Computed values

Formula & Space group & System & expt. & Theory & Result \\
\hline
Mg$_2$LaZn$_2$ & I4/mmm & under biaxial strain of -1% in the (110) plane & - & DFT-PBEsol & volume 22.0 Å³ per atom \\
La$_3$SnO & Pm-3m & under biaxial strain of +1.6% in the (001) plane & - & DFT-r2SCAN & density of states within about 0.2 eV of the Fermi level 0.980 states/eV per atom; energy relative to the unstrained cell 5.863 meV/atom; mean in-plane stress, positive in tension 2.082 GPa \\
La4PdAg3 & P4/mmm & - & - & DFT-r2SCAN & density 7.585 g/cm³; mean distance to the nearest neighbour 3.244 Å; lattice constant a 3.762 Å; lattice constant c 15.24 Å; mean distance from the La site to its first shell of neighbours 3.402 Å \\
trititanium aluminide (Ti$_3$Al) & Fmmm & - & Ti3Al (P63/mmc): volume 16.72 Å³/atom (300 K, diffraction) & EAM (force field) & volume 17.8 Å³ per atom \\